At the PET-OMat-S (machine-learned potential) level, InMg$_{4}$Y (space group F-43m) (remark: without LO-TO splitting) shows a highest phonon wavenumber at q = 0 (without LO–TO splitting) of 333 cm⁻¹.
At the WC level, FeCo$_{3}$ (space group R-3m) shows a net magnetic moment μ of 1.77 μB per atom.
According to HSE06@PBE, an atomically thin sheet of Sn$_{3}$Se$_{5}$S (remark: doubtful) has an electron affinity χ of 4.95 eV.
At the PBE level, Zr$_{2}$BiKO$_{6}$ (space group C2/m) shows an average electron effective mass of 1.33 m₀.
According to r2SCAN, Cr$_{2}$CuSe$_{2}$O$_{10}$ (space group C2/m) has a net magnetic moment μ of 0.33 μB per atom.
According to GW (G₀W₀@PBEsol), trigonal Te (space group P3$_{1}$21) ((0001) biaxial strain, ε = +1%) has a calculated bandgap energy of 0.52 eV. Experimentally, unstrained Te (P3121) has a band gap of 0.33 eV (298 K).
At the AM05 level, rock-salt TiC (space group Fm-3m) shows a bulk elastic modulus of 270 GPa. When it is measured, the bulk modulus is 241 GPa (single crystal, 298 K).
At the SevenNet-0+D3(BJ) (machine-learned potential) level, AlBiO$_{3}$ (space group R3m) shows an atomic volume of 13.1 Å³/atom.
According to PBE, a sheet of SnBiSbSe4 (remark: doubtful) has an IP of 5.52 eV.
At the rigid-ion Morse (force field) level, MgO (space group F-43m) (remark: without LO-TO splitting) shows a highest phonon wavenumber at q = 0 (without LO–TO splitting) of 476 cm⁻¹. When MgO (rocksalt, Fm-3m) is measured, the highest zone-centre phonon is 396 cm⁻¹ (single crystal, 300 K, infrared spectroscopic ellipsometry).
At the PBEsol level, scotlandite (PbSO$_{3}$) (under biaxial strain of +2.25% in the (010) plane, other dimensions fixed) shows a calculated E$_{g}$^dir of 3.170 eV.
According to PET-OMat-S (machine-learned potential), MnCdSb$_{2}$ (space group P4/nmm) (remark: without LO-TO splitting) has a highest phonon wavenumber at q = 0 (without LO–TO splitting) of 179 cm⁻¹.